First-principles data

At the r²SCAN level, Sc2RuSn2 (space group C2/m) shows a formation energy of -0.58 eV per atom. According to r²SCAN, La2MgAg3Ga4 (space group P-4m2) has an optical absorption per unit volume of a small spherical particle in water between 400 and 700 nm of 21 μm²/μm³ and an optical absorption per unit volume of a small spherical particle in water between 700 and 1350 nm of 6.2 μm²/μm³. At the r²SCAN level, Rh7Pd (space group Fm-3m) shows a nearest-neighbour bond length d(Rh–Pd) of 2.70 Å and a nearest-neighbour Rh–Rh distance of 2.70 Å. According to r²SCAN, Sc3Pt2Si3 (space group Cmcm) has a Sc 3d contribution to N(E_F) in states per eV per Sc atom of 0.48, a Pt 5d contribution to N(E_F) in states per eV per Pt atom of 0.14 and a Si 3p contribution to N(E_F) in states per eV per Si atom of 0.16. At the r²SCAN level, Sc3Ru4Si (space group P4/mmm) (remark: metallic, and in good metals electrons carry most of the heat) shows a B/G of 2.65, a v_l of 5.80 km s⁻¹, a transverse sound velocity of 2.91 km s⁻¹, an average sound velocity of 3.26 km s⁻¹, a Debye temperature of 392 K and a κ_L,min of 1.1 W/m·K. At the r²SCAN+rVV10 level, La2YZnTe5 (space group Cmc21) shows an Y-site V_zz of -0.91 ×10²¹ V/m², an EFG asymmetry parameter η at the Y site of 0.29, a Zn-site V_zz of 3.35 ×10²¹ V/m², an EFG asymmetry parameter η at the Zn site of 0.37, a Zn quadrupolar coupling constant C_Q (absolute value) of 9.89 MHz and a maximum zinc nuclear quadrupole resonance (NQR) frequency of 2.89 MHz. According to r²SCAN, HfMnFe (space group Imma) has an elastic modulus c44 of 82.5 GPa, an elastic modulus c55 of 97.5 GPa and an elastic modulus c66 of 73.2 GPa. At the r²SCAN level, ZrFeCo (space group Imma) shows an elastic modulus c44 of 87.6 GPa, an elastic modulus c55 of 68.5 GPa and an elastic modulus c66 of 53.9 GPa. According to r²SCAN, LiSb3O4Br2 (space group Amm2) has a Br 4p orbital occupancy per atom of 5.5 and a DOS-weighted average of E − E_VBM over occupied Br 4p states of -1.92 eV. At the r²SCAN+U shifted to the HSE06 gap level, AuV2O6 (space group Ibam) shows a n (E ∥ a, λ = 589 nm) of 2.39, a real part of the refractive index for E ∥ b at 589 nm of 2.66 and a refractive index for 589 nm light polarised parallel to the c-axis of 0.80. According to r²SCAN, GdPd2Ge (space group Pnma) has a ⟨V_Bader⟩(Gd) of 17.2 Å^3, a ⟨V_Bader⟩(Pd) of 20.1 Å^3 and a ⟨V_Bader⟩(Ge) of 16.6 Å^3. According to r²SCAN+rVV10, KYHgSe3 (space group Cmcm) has a formation energy of -1.42 eV per atom. According to r²SCAN, Sr7Cu44As23 (space group Fm-3m) has a nearest-neighbour bond length d(Cu–As) of 2.43 Å and a nearest-neighbour bond length d(Sr–As) of 3.18 Å. At the r²SCAN+rVV10 level, β-HBO2 shows a m_h* at 7° from [10−1] of 10 m0, a m_h* along b of 16 m0 and a m_h* at 6° from [101] of 18 m0. At the r²SCAN level, ScIrZn2 (space group Pmmn) shows a Sc 3d contribution to N(E_F) in states per eV per Sc atom of 0.64, an Ir 5d contribution to N(E_F) in states per eV per Ir atom of 0.36 and a Zn 3d contribution to N(E_F) in states per eV per Zn atom of 0.009. At the r²SCAN level, beta-MoNi4 shows a ⟨V_Bader⟩(Mo) of 12.8 Å^3 and a ⟨V_Bader⟩(Ni) of 11.0 Å^3. According to r²SCAN+SOC, Fr2AgAlI6 (space group Fm-3m) has a hole-band spin splitting of 0.00 meV, a valence-band spin-splitting constant of 0.00 eV Å, a SOC-induced conduction-band spin splitting of 0.00 meV and a spin-splitting parameter α of the conduction band of 0.00 eV Å. According to r²SCAN, Zr3Zn2In (space group P4/mmm) has a Drude plasma energy ħΩ_p of 3.28 eV, an RMS Fermi velocity of 3.31 ×10⁵ m/s, a ρλ of 16.5 ×10⁻¹⁶ Ω m², a lowest plasma frequency ω_p of 2.68 eV, a largest intraband plasma frequency of 3.55 eV and a best-axis ρλ of 13.5 ×10⁻¹⁶ Ω m². At the r²SCAN level, Na6HgF8 (space group Fm-3m) shows a mean atomic volume of 13.6 Å^3/atom. At the r²SCAN+rVV10 level, Cs3IrCl7 (space group P4/mbm) shows a mean atomic volume of 31.2 Å^3/atom. At the r²SCAN shifted to the HSE06 gap level, Ag3TaI2F6 (space group C2/m) shows a direct absorption onset at α = 1 μm⁻¹ of 4.32 eV, a calculated absorption threshold measured from the band-gap energy of 0.80 eV, a direct absorption onset at α = 10 μm⁻¹ of 4.84 eV, an α_dir(589 nm) of 0.00 per μm and an ideal solar cell efficiency for a 0.5 μm thick absorber with direct absorption only of 0.1 %. According to r²SCAN, La2Ni3PdSn4 (space group P-4m2) has a density of states at the Fermi energy of 0.60 per eV per atom. According to HSE, CdMoTeO6 (space group P-421m) has a calculated band gap of 4.32 eV. Experiment gives it a band gap of 3.59 eV (tetragonal). At the r²SCAN+rVV10 shifted to the HSE06 gap level, Pb(O2)Br2 (space group C2/m) shows a 589 nm index of refraction with vibration direction nearly normal to (001) of 1.91, a real part of the refractive index for E ∥ b at 589 nm of 2.00 and a n (λ = 589 nm, E at 5° to a) of 2.06. According to r²SCAN+rVV10, BaIn2Sb2 (space group R-3m) has a Ba 5p orbital occupancy per atom of 6.0, an E_F-referenced center of mass of the occupied Ba 5p partial DOS of -14.53 eV, an In 5s orbital occupancy per atom of 1.2, an E_F-referenced center of mass of the occupied In 5s partial DOS of -6.38 eV, an In 5p orbital occupancy per atom of 1.9 and a Sb 5s orbital occupancy per atom of 1.6. At the r²SCAN shifted to the HSE06 gap level, YAg(CO3)2 (space group C2/c) shows a long-wavelength refractive index of 1.74, an electronic dielectric constant of 3.04, an index of refraction n for 589 nm light of 1.76, a Δn (long-wavelength limit) of 0.107, a birefringence at 589 nm of 0.113 and a V-number of 51. At the r²SCAN level, Zr6RhAl2 (space group P-62m) shows a density of states at the Fermi energy of 1.12 per eV per atom. At the r²SCAN level, CaIrO3 (space group P6322) shows a mean atomic volume of 13.5 Å^3/atom. Experiment gives CaIrO3 (Cmcm) a volume of 11.31 Å³/atom (205 K, diffraction). According to r²SCAN+U shifted to the HSE06 gap, GaTiF5 (space group C2/c) has a calculated absorption threshold measured from the band-gap energy of 0.19 eV, a direct absorption onset at α = 10 μm⁻¹ of 3.35 eV, an α_dir(589 nm) of 0.00 per μm and an ideal solar cell efficiency for a 0.5 μm thick absorber with direct absorption only of 5.7 %. According to r²SCAN, NdOs4P12 skutterudite has an average Bader charge of Nd of 1.80 e, an average Bader charge of Os of 0.02 e and an average Bader charge of P of -0.16 e. According to r²SCAN, PdCuAu14 (space group P4/mmm) has a nearest-neighbour bond length d(Cu–Au) of 2.84 Å, a nearest-neighbour Au–Au distance of 2.85 Å and a nearest-neighbour bond length d(Pd–Au) of 2.86 Å. According to r²SCAN, HfZrInC (space group R3m) has an interband ε_2 averaged over 800–2500 nm of 24.